First-principles data

| Compound | Symmetry | experimental value | Theory | Bulk modulus [GPa] |
|---|---|---|---|---|
| Ba4MnNb3O12 | Im-3m | - | DFT (r2SCAN) | 155 |
| Zr4CN3 | P3m1 | - | DFT (r2SCAN) | 249 |
| Mg4Ti5N9 | C2/m | - | DFT (r2SCAN) | 228 |
| ZnAlBiTe | P3m1 | - | r²SCAN+rVV10 | 48 |
| NiMn5N5 | P4/mmm | - | DFT (r2SCAN) | 204 |
| MnBe2As2 | P-3m1 | - | DFT (r2SCAN) | 85 |
| Sc3ZnB4 | Pmmm | - | DFT (r2SCAN) | 140 |
| chalcopyrite CuAlSe2 | I-42d | bulk modulus = 84 GPa (chalcopyrite) | r²SCAN+rVV10 | 75 |
| SnBi3Sb6 | R-3m | - | r²SCAN+rVV10 | 37 |
| AlSi2S | P-3m1 | - | r²SCAN+D4 | 47 |
| Dy3BiO3 | P-1 | - | DFT (r2SCAN) | 72 |
| Sc3GeO | Pm-3m | - | DFT (r2SCAN) | 116 |
| K3BaHf2W2O12 | P-4m2 | - | DFT (r2SCAN) | 190 |
| BaCa6Pd3O12 | C2 | - | DFT (r2SCAN) | 115 |
| alpha-KrF2 | I4/mmm | - | r²SCAN+rVV10 | 18 |
| ε-Cu3Sn | Pmmn | bulk modulus = 113.8 GPa (ultrasonic pulse-echo) | r²SCAN+rVV10 | 132 |
| AgInAlOF5 | Imma | - | r²SCAN+rVV10 | 64 |
| Ba2SrC6F5 | P63/mmc | - | DFT (r2SCAN) | 109 |
| Rh2O3(II)-type Cr2O3 | - | Cr2O3 (R-3c): bulk modulus = 234 GPa | r²SCAN+U | 236 |
| Bi2Sb2Te3 | R-3m | - | r²SCAN+D4 | 31 |
| Y2Zn17 | R-3m | - | DFT (r2SCAN) | 95 |
| LaTiSbO6 | P6322 | - | r²SCAN+U | 146 |
| MgZr4N6 | C2/m | - | DFT-PBEsol | 187 |
| Be3CoS4 | P3m1 | - | DFT (r2SCAN) | 88 |